WMo₂, (001) surface slab, film thickness ~13 Å, {110}-oriented with respect to the parent cubic axes, Co in place of the outermost Mo by PBEsol -> calculated Eg 0.00 eV
IrPtGe₂ (space group Pmn2₁) by MACE-MPA-0 (machine-learned potential) -> K0 164 GPa
LiHS (space group Pmc2₁), Br-for-S substitution (Br_S) (site 1 of 2), 1 out of 8 by LDA -> calculated HOMO-LUMO gap 1.193 eV
(101̄0) AlN surface, slab thickness = 13.5 Å by PBE+D3(BJ) -> calculated lowest direct band-gap energy E_dir 2.851 eV; vs experiment: bulk AlN (wurtzite, P63mc): band gap 6.2 eV (298 K)
B2 CoAl (space group Pm3̄m) by PBE (remark: doubtful) -> average vF 2.924 10⁵ m/s
Au (space group Fm-3m), (110) surface, 11.4 Å film by r2SCAN -> electronic density of states near the Fermi level (within about 0.2 eV) 0.324 states/eV per atom
Al3GaO6 (space group Cm), Zn substituting for Ga, 1 in 4 by PBE -> lattice parameter along the a axis 12.12 angstrom, cell parameter along the b axis 2.986 angstrom, c 5.734 angstrom, mean distance between the dopant and its 6 nearest neighbours 2.090 angstrom, lattice volume change on a per-atom basis 0.589 %
(100) PbSbO₂Br surface (space group I4mm), slab thickness = 7.9 Å by PBE -> calculated Eg 1.97 eV; vs experiment: bulk PbSbO2Br (alloy, I4/mmm): band gap 2.67 eV (UV/Vis diffuse reflectance)
(010) CoPt₂Ni₂ surface (space group Imm2), slab thickness = 3.6 Å by r2SCAN -> electronic density of states near the Fermi level (within about 0.2 eV) 0.974 states/eV per atom, spin polarization near the Fermi level -65.72 %, largest local magnetic moment (spin contribution) 2.210 μB
(112̄0) In₂Ga₂AlAs₅ surface (space group R3m), slab thickness = 8.3 Å by AM05 -> IP 4.92 eV
(101̄0) PbCdTe₂ surface (space group R3̄m), slab thickness = 5.2 Å by r2SCAN (remark: doubtful: it includes the strain energy of another functional's geometry) -> specific surface energy 0.28 J m⁻²
GeSb2SeTe3, neutral Te vacancy (next to 3 Ge and 3 Sb) in a sheet, 28-atom cell by WC (remark: doubtful) -> EA 4.64 eV
In₂GaAlO₆ (space group R3), neutral missing O atom (v_O) (next to 1 Al and 1 Ga), supercell size: 40 atoms by PBEsol -> maximum atomic displacement in the host lattice 0.241 angstrom
InGa₂AlO₆ (space group R3) by PBE+D3 (remark: doubtful) -> harmonic average of the effective mass of holes over crystal directions 1.499 mₑ
(100) GaAl₂P₃ surface (space group Imm2), slab thickness = 5.8 Å by r2SCAN -> EA 5.12 eV
(010) BaPI surface (space group Cc), slab thickness = 7.6 Å by r2SCAN (remark: doubtful: the cells may differ in a second way, such as a distortion that only some of them made, so their differences needn't come from the stated change) -> IP 4.39 eV
(112̄0) Ge₂Si surface (space group P3m1), H-passivated thin film, t = 7.9 Å by LDA -> EA 3.52 eV
GeBiTe₂ (space group R3̄m) by PBEsol -> ΔEf -0.06 eV atom⁻¹
Si₅GeN₈ (space group Pm), neutral missing N atom (v_N) (site 2 of 8), 28-atom cell, μi = μi(pure element) by PBE+D3(BJ) (remark: doubtful: it includes the strain energy of another functional's geometry) -> E_f 5.24 eV
Ba₂BiPbO₆ (space group C2/m) by PBE -> ΔEf -1.79 eV atom⁻¹
NbSSe (space group R3m), two-dimensional (2D) nanosheet, 4L by PBE+D3(BJ) -> electronic density of states near the Fermi level (within about 0.2 eV) 0.860 states/eV per atom
MgCdSeS (space group Cm) by PBEsol -> ε(0) 8.5
rhombohedral Al4C3 (space group R-3m), (11-20) surface, 5.0 Å film by PBEsol -> mean nearest-neighbor separation 1.953 angstrom, z_max − z_min of the slab's atomic positions 3.527 angstrom, smallest interatomic separation 1.925 angstrom
Ge₆S₃Se₂Te (space group P3m1), neutral Te on the Se site (Te_Se) (site 1 of 2), 36-atom cell, μi = μi(pure element) by PBE (remark: doubtful: it includes the strain energy of another functional's geometry) -> E_f 0.66 eV
CuHFCl (space group R3m), Co-for-Cu substitution (Co_Cu), ε_biaxial = -1%, strain plane (0001) in the ordered-cell basis, doping level 1/8 by PBE+D3(BJ) -> lattice parameter along the a axis 3.815 angstrom, c 16.08 angstrom, mean distance between the dopant and its 3 nearest neighbours 2.339 angstrom, lattice volume change on a per-atom basis -1.516 %
V2TaNbO8 (space group Pm) by PBE -> electronic density of states near the Fermi level (within about 0.4 eV) 0.391 states/eV per atom, spin polarization near the Fermi level 75.07 %, largest local magnetic moment (spin contribution) 1.757 μB, mixing enthalpy with respect to Pmn21 VNbO₄ and Pmn21 VTaO₄ -3.705 meV atom⁻¹
Hf₃ZrN₄ (space group C2/m) by LDA -> calculated Eg 0.00 eV
Bi₃Sb₃Se₂STe₆ (space group Cm) by PBE+D3(BJ) -> ΔEf -0.25 eV atom⁻¹
CoNiSi2 (space group Pmc21) by r2SCAN -> electronic density of states near the Fermi level (within about 0.2 eV) 0.304 states/eV per atom
(010) M'-YTaO₄ surface (space group P2/c), slab thickness = 5.4 Å by PBEsol -> IP 7.69 eV
(111) antifluorite Li₂S surface, slab thickness = 9.9 Å by LDA (remark: doubtful: it includes the strain energy of another functional's geometry) -> specific surface energy 0.45 J m⁻²
orthorhombic PdGe, neutral missing Ge atom (v_Ge), supercell size: 32 atoms by r2SCAN -> electronic density of states near the Fermi level (within about 0.4 eV) 0.282 states/eV per atom